Simulation summary

Task: estimate the PBE+D3 result for GdScO3 [Pnma].
Answer: E_form -3.59 eV atom⁻¹

Task: estimate the HSEsol result for CeCoIn5 [P4/mmm, tetragonal].
Answer: E_form -0.35 eV atom⁻¹

When K2Si4O9 (phase not stated) is measured, the formation enthalpy is -1035 kcal/mol (298 K, crystalline, from the elements).
Q: What does PBE+D3 give for K2Si4O9 [P63/m]?
A: The E_form is -2.69 eV atom⁻¹.

Q: What does rVV10 give for 1T-vanadium diselenide?
A: The E_form is -0.63 eV atom⁻¹.

In the lab, NaBF4 (Cmcm) shows a formation enthalpy of -1774 kJ/mol (single crystal, 298 K).
Q: What does r²SCAN-L give for ferruccite (sodium fluoroborate)?
A: The E_form is -3.00 eV atom⁻¹.

Task: estimate the HSE06+D3 result for zircon-type cerium vanadate.
Answer: E_form -3.13 eV atom⁻¹

Experiment gives Sb2S3 (Pnma) a formation enthalpy of -151.7 kJ/mol (298 K, EMF of concentration cells).
Task: estimate the RPA result for orthorhombic antimony sulfide (r2SCAN+rVV10 optimized structure).
Answer: E_form -0.31 eV atom⁻¹

Q: What does r²SCAN0 give for bismuth zinc oxyborate [Pba2, orthorhombic]?
A: The E_form is -1.94 eV atom⁻¹.

Q: What does r²SCAN+D4 give for Co3Sn2S2 [R-3m]?
A: The E_form is -0.32 eV atom⁻¹.

Q: What does GGA-PBEsol give for Ruddlesden–Popper Sr3Ti2O7 [I4/mmm]?
A: The E_form is -3.21 eV atom⁻¹.

Task: estimate the HSE06+D3 result for LuNiSi3 [Cmmm, orthorhombic].
Answer: E_form -0.80 eV atom⁻¹

Q: What does HSE give for KSbSe2 [P-1, triclinic] (remark: it relaxed far from the starting structure)?
A: The E_form is -0.77 eV atom⁻¹.

Experiment gives GaTe (C2/m) a formation enthalpy of -78 kJ/mol (298 K, calorimetry).
Task: estimate the vdW-DF2 result for monoclinic GaTe [C2/m].
Answer: E_form -0.38 eV atom⁻¹

In experiments on RbI (Fm-3m), the formation enthalpy is -328 kJ/mol (298 K).
Task: estimate the r²SCAN+D4 result for rock-salt RbI [Fm-3m].
Answer: E_form -1.71 eV atom⁻¹

Task: estimate the GGA-PBE result for orthorhombic ruthenium sesquisilicide.
Answer: E_form -0.62 eV atom⁻¹

Q: What does HSEsol give for LuFe2O4 [R-3m, rhombohedral]?
A: The E_form is -2.41 eV atom⁻¹.

Task: estimate the rev-vdW-DF2 result for CsPbI2Br [Pnma].
Answer: E_form -1.13 eV atom⁻¹

When WSi2 (I4/mmm) is measured, the formation enthalpy is -92.9 kJ/mol (tetragonal).
Task: estimate the r²SCAN+D3 result for tetragonal tungsten disilicide [I4/mmm, tetragonal].
Answer: E_form -0.38 eV atom⁻¹

Task: estimate the r²SCAN+D4 result for triniobium octabromide [R-3m, rhombohedral].
Answer: E_form -1.13 eV atom⁻¹

As measured, GeS2 (P21/c) has a formation enthalpy of -125 kJ/mol (at 298 K, by fluorine bomb calorimetry).
Task: estimate the HSE06+D3 result for β-germanium disulfide.
Answer: E_form -0.39 eV atom⁻¹

Q: What does BLYP give for iron phosphorus trisulfide [C2/m, monoclinic] (remark: it relaxed far from the starting structure)?
A: The E_form is -0.24 eV atom⁻¹.

Experiment gives BiOBr (P4/nmm) a formation enthalpy of -297 kJ/mol.
Q: What does r²SCAN+rVV10 give for PbFCl-type bismuth oxide bromide?
A: The E_form is -1.29 eV atom⁻¹.

Task: estimate the vdW-DF-cx result for L12 ZrRh3.
Answer: E_form -0.71 eV atom⁻¹

Q: What does HSE give for Ba6BiB3S12 [P2_1/c, monoclinic]?
A: The E_form is -1.55 eV atom⁻¹.

Task: estimate the HSE06+D3 result for RbTbSe2 [R-3m, rhombohedral].
Answer: E_form -2.03 eV atom⁻¹

Measurements on Ti5Ge3 (P63/mcm) find a formation enthalpy of -558 kJ/mol (give or take 0.052, by the third law with an estimated entropy, at 298 K, by Knudsen effusion mass spectrometry).
Q: What does BEEF-vdW give for Ti5Ge3 [P63/mcm]?
A: The E_form is -0.66 eV atom⁻¹.

Q: What does r²SCAN0 give for CaSnSiO5 [C2/c]?
A: The E_form is -2.78 eV atom⁻¹.

In the lab, SiS2 (Ibam) shows a formation enthalpy of -250.6 kJ/mol, or -0.8658 eV/atom (298 K).
Task: estimate the OFR2 result for orthorhombic silicon disulfide.
Answer: E_form -0.66 eV atom⁻¹

Task: estimate the r²SCAN+rVV10, corrected for spin-orbit coupling result for AgVO2(IO3)2 [Pccn].
Answer: E_form -0.96 eV atom⁻¹

Task: estimate the vdW-DF2 result for Cu3Mg(OH)6Cl2 [P-3m1, trigonal].
Answer: E_form -1.17 eV atom⁻¹

In experiments on YPt (Pnma), the formation enthalpy is -208 kJ/mol (powder, direct synthesis calorimetry at 1473 K).
Task: estimate the HSE result for FeB-type YPt.
Answer: E_form -1.36 eV atom⁻¹

In the lab, RuO2 (P42/mnm) shows a formation enthalpy of -72.8 kcal/mol (298 K).
Q: What does vdW-DF2 give for RuO2 [P42/mnm]?
A: The E_form is -1.36 eV atom⁻¹.